Calculated properties

Y₃ThP₄ (100) (space group Pm3̄m, no. 221)
functional: PET-MAD (on structures that it relaxed, not DFT)
Ea(H₂(g) dissociative adsorption, MLIP//MLIP): 1.50 eV

H in W–20 ppm Ti at 270 °C
functional: PBE with harmonic solubility and trapping
common logarithm of the apparent Sieverts' law solubility coefficient in mol/(m³ √Pa): -9.51

K₃AlO₃ (space group C2/m, no. 12)
functional: r²SCAN
crystallographic density Dx: 2.66 g cm⁻³
cohesive energy: 4.27 eV atom⁻¹

Ba₃Al₃Si (space group Imm2, no. 44)
functional: r²SCAN
crystallographic density Dx: 3.69 g cm⁻³
formation energy ΔEcp relative to the most competing phases: 46 meV/atom
cohesive energy: 3.41 eV atom⁻¹
D(EF): 0.40 per eV per atom

KNaO (space group Pnma, no. 62)
functional: HSE06
calculated energy gap: 4.10 eV

cubic antiperovskite Na₃OI
functional: the study of doping limits (r2SCAN+rVV10, against HSE06's band edges)
E_pin(p-type) − E_VBM: 0.24 eV
n-type pinning energy below the CBM: -0.60 eV

Na₂SnCl₆ (space group P312, no. 149)
functional: r²SCAN
atomic volume: 26.4 Å^3/atom

AgAlS2 (space group P3m1)
functional: r²SCAN
calculated smallest valence-to-conduction band separation at the same k-point: 2.40 eV
lab value: AgAlS2 (I-42d): band gap 3.13 eV (single crystal, room-temperature gap)